Simulation summary

crystal & space group & system & theory & result & expt. \\
\hline
AlYLaCd & F$\bar{4}$3m, cubic & - & rev-vdW-DF2 & mean density of states in a window of roughly ±0.2 eV centred on E$_{F}$ 0.829 states/eV per atom; Fermi-surface average of v$_{F}$ 2.843 10⁵ m/s & - \\
V$_{5}$NbHf$_{2}$S$_{12}$ & P1, triclinic & (001)-plane biaxial strain: +3.6% & HSE06 & d$_{max}$ from Nb to its first coordination shell 2.911 Å; perpendicular strain ε$_{⊥}$ along the (001) normal -1.529 % & - \\
ordered In$_{0.4}$Al$_{0.6}$N & R$\bar{3}$m, rhombohedral & pressurized to 7.5 GPa & DD-PBE0 & calculated lowest direct band-gap energy E$_{dir}$ 3.823 eV & - \\
TaSiC$_{2}$ & R3m, rhombohedral & - & LDA & V/N 11.9 Å3/atom & - \\
Rh$_{2}$Sb & Fm$\bar{3}$m, cubic & - & PBEsol & heat of formation -0.28 eV atom⁻¹ & - \\
MgZr2Ga & P4/mmm & - & SG4 & mean density of states in a window of roughly ±0.2 eV centred on E$_{F}$ 0.779 states/eV per atom & - \\
CdO & F$\bar{4}$3m, cubic & pressurized to 12 GPa & HSE06 & calculated lowest direct band-gap energy E$_{dir}$ 1.003 eV & CdO (Fm-3m): smallest direct gap 2.22 eV (polycrystal, optical, degenerate n-type, annealed at 800 C, Burstein-shifted, photocurrent spectroscopy) \\
Bi$_{2}$O$_{2}$Se & I4/mmm, tetragonal & - & PBEsol & lattice parameter a 3.874 Å; unit-cell edge length c 12.15 Å; ρ 9.633 g/cm^3; avg. NN distance r$_{NN}$ 2.504 Å; smallest first-neighbour distance of oxygen 2.315 Å; d$_{max}$ from O to its first coordination shell 2.315 Å & a = 3.891, c = 12.21 Å (quoted from Boller 1973) \\